First-principles data

revTPSS gives trigonal NbMo$_{2}$ (P$\bar{3}$m1, no. 164) (remark: doubtful: it includes the strain energy of another functional's geometry) a ΔE$_{f}$ of -0.1 eV per atom.

PET-OMat-S (machine-learned potential) predicts that orthorhombic Cd$_{2}$Zn$_{2}$Se$_{3}$S (Fmm2, no. 42) has a ΔE$_{f}$ of -0.7 eV per atom.

PBEsol gives Ni2CuAg3 (Amm2) a ΔE$_{f}$ of 0.2 eV per atom.

LDA predicts that triclinic Zn$_{4}$Zr$_{2}$SiGeN$_{8}$ (P1, no. 1) (remark: doubtful: it includes the strain energy of another functional's geometry) has a ΔE$_{f}$ of -1.0 eV per atom.

PBE predicts that MgZn2CdO4 (Pm) (remark: doubtful: it includes the strain energy of another functional's geometry) has a ΔE$_{f}$ of -1.6 eV per atom.

PBE+D4 predicts that tetragonal Bi$_{2}$O$_{2}$Se (I4/mmm, no. 139) (remark: doubtful: it includes the strain energy of another functional's geometry) has a ΔE$_{f}$ of -1.1 eV per atom. Experiment gives it a formation enthalpy of -438 kJ/mol (give or take 0.035, at 298 K, from decomposition pressures).

PET-OMat-S (machine-learned potential) gives trigonal Cd$_{12}$S$_{9}$Te$_{2}$Se (P31m, no. 157) a ΔE$_{f}$ of -0.6 eV per atom.

LDA predicts that rhombohedral Sb$_{2}$SeTe$_{2}$ (R3m, no. 160) (remark: doubtful: it includes the strain energy of another functional's geometry) has a ΔE$_{f}$ of -0.1 eV per atom.

r²SCAN+D3(BJ) gives monoclinic TaNbW$_{2}$Se$_{3}$S$_{5}$ (Pm, no. 6) a ΔE$_{f}$ of -1.0 eV per atom.

AM05 gives monoclinic Al$_{2}$InB$_{3}$SbAs$_{5}$ (Cm, no. 8) (remark: doubtful: it includes the strain energy of another functional's geometry) a ΔE$_{f}$ of 0.1 eV per atom.

PBE gives SnAl2GeO6 (R3) a ΔE$_{f}$ of -2.0 eV per atom.

r²SCAN+rVV10 predicts that 4H-SnS$_{2}$ (remark: doubtful: it includes the strain energy of another functional's geometry) has a ΔE$_{f}$ of -0.6 eV per atom. Experimentally, SnS2 (P-3m1) has a formation enthalpy of -150 kJ/mol (298 K, thermochemical tables).

r2SCAN predicts that orthorhombic Ga$_{3}$AsP$_{2}$ (Cmc2$_{1}$, no. 36) (remark: doubtful: it includes the strain energy of another functional's geometry) has a ΔE$_{f}$ of -0.5 eV per atom.

r2SCAN gives rhombohedral C$_{3}$Si$_{5}$ (R3m, no. 160) (remark: doubtful: it includes the strain energy of another functional's geometry) a ΔE$_{f}$ of 0.2 eV per atom.

vdW-DF-cx gives monoclinic HfTeS$_{2}$ (P2$_{1}$/m, no. 11) (remark: doubtful: it includes the strain energy of another functional's geometry) a ΔE$_{f}$ of -1.2 eV per atom.

r2SCAN gives rhombohedral In$_{5}$N$_{2}$P$_{3}$ (R3m, no. 160) a ΔE$_{f}$ of -0.1 eV per atom.

PBEsol gives CuPt-type InGaP$_{2}$ (remark: doubtful: it includes the strain energy of another functional's geometry) a ΔE$_{f}$ of -0.3 eV per atom.

PET-OMat-S (machine-learned potential) gives YCd2 (P6/mmm) a ΔE$_{f}$ of -0.4 eV per atom.

PET-OMAD-S+D3(BJ) (machine-learned potential) predicts that monoclinic W$_{3}$S$_{5}$Se (Cm, no. 8) has a ΔE$_{f}$ of -0.9 eV per atom.

PBE predicts that orthorhombic Au$_{2}$PbP$_{2}$ (Cmcm, no. 63) (remark: doubtful: it includes the strain energy of another functional's geometry) has a ΔE$_{f}$ of -0.2 eV per atom.

rSCAN predicts that monoclinic GaAlO$_{3}$ (Cm, no. 8) (remark: doubtful: it includes the strain energy of another functional's geometry) has a ΔE$_{f}$ of -2.7 eV per atom.

LDA predicts that trigonal Al$_{2}$PAs (P3m1, no. 156) (remark: doubtful: it includes the strain energy of another functional's geometry) has a ΔE$_{f}$ of -0.5 eV per atom.

PET-MAD-S 1.6 (machine-learned potential) predicts that orthorhombic LiCd$_{5}$Ag$_{6}$Sn$_{4}$ (Fmm2, no. 42) (remark: doubtful: it relaxed to a cell whose proportions differ from the given one's by over 8%) has a ΔE$_{f}$ of 0.0 eV per atom.

r2SCAN predicts that monoclinic Fe$_{4}$Co (C2/m, no. 12) (remark: doubtful: it includes the strain energy of another functional's geometry) has a ΔE$_{f}$ of 0.7 eV per atom.